Calculated properties

Calculations on InGaO3 II with DFT (r2SCAN) yield a volume of 11.6 Å³/atom. Experimentally, it has a volume of 11.42 Å³/atom (diffraction).
With Stillinger-Weber (force field), we obtain for CdZn5Se4Te2 (P31m) ((0001) biaxial strain, ε = +0.8%) a volume of 25.8 Å³/atom.
With MACE-MPA-0 (machine-learned potential), we obtain for Pd6Cd (R-3) a volume of 16.2 Å³/atom.
Calculations on LiSe2 (Pa-3) with DFT-PBEsol yield a volume of 20.5 Å³/atom.
With DFT (r2SCAN), we obtain for Ti8In (I4/mmm) a volume of 17.7 Å³/atom.
Calculations on ordered Hf0.6Zr0.4O2 (R-3m) with PET-OMat-S (machine-learned potential) yield a volume of 11.0 Å³/atom.
With DFT-PBEsol, we obtain for VNb7 (P4/mmm) a volume of 17.0 Å³/atom.
With DFT (r2SCAN), we obtain for MnNi6Zn (P4/mmm) a volume of 11.1 Å³/atom.
Calculations on In5GaN5As (Cm) with DFT (r2SCAN) yield a volume of 16.6 Å³/atom.
With PET-OMat-S (machine-learned potential), we obtain for Sc5HfMn4 (P4/mmm) (remark: doubtful: it relaxed to a cell whose proportions differ from the given one's by over 8%) a volume of 18.5 Å³/atom.
Calculations on K5PdAgO2 (P4/mmm) (+2% uniaxial strain along [001]) with DFT-PBEsol yield a volume of 28.9 Å³/atom.
Calculations on KLaZrSnO6 (P-421m) with DFT (r2SCAN) yield a volume of 13.6 Å³/atom.
Calculations on Ti3AlN (Pm-3m) ((111) biaxial strain, ε = +3%) with DFT (r2SCAN) yield a volume of 14.4 Å³/atom.
With PET-OMat-S (machine-learned potential), we obtain for HfTa3W4 (P4/mmm) a volume of 17.4 Å³/atom.
With DFT (r2SCAN), we obtain for PdAg2Se (Cmcm) ((001) biaxial strain, ε = -0.75%) a volume of 18.5 Å³/atom.
Calculations on SrGeH6 (R-3m) with DFT (r2SCAN) yield a volume of 10.3 Å³/atom.
Calculations on PbCaSn2O6 (P4/mmm) with AM05 yield a volume of 13.6 Å³/atom.
With PET-MAD-S 1.6 (machine-learned potential), we obtain for beta-Ta2N (+2.4% axial strain in the [1-100] direction) a volume of 13.5 Å³/atom.
With DFT-PBEsol, we obtain for CoNi2 (C2/m) (-3% axial strain in the [010] direction) a volume of 10.3 Å³/atom.
With HSE06+D3, we obtain for C6H12N2O4 (P-1) (under 1 GPa) a volume of 7.8 Å³/atom. Experiment gives C6H12N2O4 (P-1) at ambient pressure a volume of 8.17 Å³/atom (120 K, diffraction).
With DFT-PBEsol, we obtain for ordered Zr0.5Ti1.5N (Imma) a volume of 13.0 Å³/atom.
With DFT (r2SCAN), we obtain for PuPd (Pnma) a volume of 23.1 Å³/atom. Experimentally, PuPd (Pnma) has a volume of 22.66 Å³/atom (diffraction).
With MS0, we obtain for Na2MgSnSSe3 (Cm) a volume of 28.8 Å³/atom.
Calculations on Ga2BN3 (Imm2) (under 2.5 GPa) with GAM yield a volume of 9.7 Å³/atom.
With r2SCAN+rVV10, we obtain for In4PbGe3Te4 (Pm) ((001) biaxial strain, ε = +0.75%) a volume of 33.0 Å³/atom.
Calculations on YbPt5 (Cm) with DFT-PBEsol yield a volume of 16.9 Å³/atom.
Calculations on NbS (P-6m2) (+1.5% axial strain in the [1-100] direction) with DFT-PBEsol yield a volume of 15.3 Å³/atom. Experimentally, unstrained NbS (P-6m2) has a volume of 15.55 Å³/atom (diffraction).
Calculations on Y3Ir (Cmcm) (under 6 GPa) with PET-MAD-S 1.6 (machine-learned potential) yield a volume of 24.7 Å³/atom.
Calculations on AgTi4 (R-3m) with MACE-MPA-0 (machine-learned potential) yield a volume of 17.5 Å³/atom.
With DFT (r2SCAN), we obtain for Ti5C4N (Immm) a volume of 10.0 Å³/atom.
Calculations on BaYMn4P4 (P4/mmm) (under 6 GPa) with SevenNet-l3i5 (machine-learned potential) yield a volume of 15.6 Å³/atom.
With HISS+SOC, we obtain for Pd6AuAg (P4/mmm) a volume of 15.5 Å³/atom.